Formula; Symmetry; Case; Theory; Remark; Result; observed
Li3In; P4/mmm; -; phonons alone in PBEsol, at 300 K; -; electron λ_mfp(300 K) 7.1 nm; -
ScTiTaO₆; P4₂nm, tetragonal; -; DFT-HSE06; -; calculated band-gap energy 3.93 eV; -
delta-yttrium dihydride; -; -; r2SCAN with the coupling to phonons; -; linear specific heat coefficient at the r2SCAN level 1.98 mJ/(mol K²); -
ScSbO₃; R3m, rhombohedral; -; DFT-HSE06; -; calculated band-gap energy 4.68 eV; -
SrGa₂As₂O₇; R32, rhombohedral; -; DFT-r2SCAN; -; "ρ_calc 4.18 g cm⁻³; energy above the convex hull of competing phases 10 meV/atom; cohesive energy 4.77 eV atom⁻¹"; -
Li6UO6; R-3m; -; r2SCAN, of the electrons alone, at long wavelengths; -; "n 1.743; birefringence magnitude 0.065"; -
KBa₃Ge₄; Imm2, orthorhombic; -; DFT-r2SCAN; -; net magnetic moment μ 0.00 μB/atom; -
LuRh₃; P6₃/mmc, hexagonal; -; DFT-r2SCAN; -; "ρ_calc 12.70 g cm⁻³; cohesive energy 5.73 eV atom⁻¹; N(EF) 0.663 per eV per atom"; -
K₂InBr₃; Cmcm, orthorhombic; -; DFT-HSE06; -; calculated minimum direct band gap 2.15 eV; -
ThIn₂; P6/mmm, hexagonal; -; DFT-PBE; -; calculated band-gap energy 0.00 eV; -
NbOF₂; C2, monoclinic; gap: HSE06, wavelength: 589, thickness: 500; r2SCAN with independent particles and HSE06's gap, at long wavelengths; -; "index of refraction n(λ → ∞) at the independent-particle level 2.12; independent-particle birefringence Δn in the long-wavelength limit 0.752"; -
MgCdSn₂O₆; R3, rhombohedral; -; DFT-HSE06; -; E_form -1.77 eV atom⁻¹; -
mixed-valence perovskite CsAuI₃; -; -; DFT-r2SCAN; -; E_form -0.84 eV atom⁻¹; -
CaWO4; P2/c; -; DFT-HSE06; -; calculated minimum direct band gap 5.10 eV; -
WMo₂Te₆; P6̄m2, hexagonal; -; r2SCAN+D4; or more; "heaviest principal electron mass 50 m0; hole effective mass in the heaviest direction 50 m0"; -
indium(III) sulfide; R3̄c, rhombohedral; -; r2SCAN+rVV10; without LO-TO splitting; top zone-centre optical mode 348 1/cm; In2S3 (beta, I41/amd): highest zone-centre phonon 368 cm⁻¹ (300 K, Raman)
Hf₂TiN; Amm2, orthorhombic; -; DFT-r2SCAN; -; V/N 16.1 Å3/atom; -
Li₅AuO₄; C2/m, monoclinic; -; DFT-r2SCAN; -; "ν_NQR(⁷Li) 0.216 MHz; CQ(⁷Li) 0.431 MHz"; -
RbZnAs; P6̄m2, hexagonal; -; DFT-r2SCAN; -; calculated minimum direct band gap 0.72 eV; -
Ca₃Sn₄Te₇; R3, rhombohedral; -; r2SCAN+rVV10, averaged at 300 K; -; average effective mass of holes 0.31 m0; -
tin(IV) chloride; P4̄3m, cubic; -; r2SCAN+rVV10; -; "ρ_calc 2.93 g cm⁻³; energy above the convex hull of competing phases 6 meV/atom; cohesive energy 2.92 eV atom⁻¹"; -
NaAgO; I4/mmm, tetragonal; -; DD-r2SCANH with spin-orbit coupling; -; calculated band-gap energy 3.21 eV; -
Ti2NbN3; Immm; -; DFT-r2SCAN; -; calculated band-gap energy 0.00 eV; -
LuCuS2; P3m1; -; r2SCAN, for one domain at 0 K; -; unsigned longitudinal piezoelectric modulus d in the c direction 0.4 pC/N; -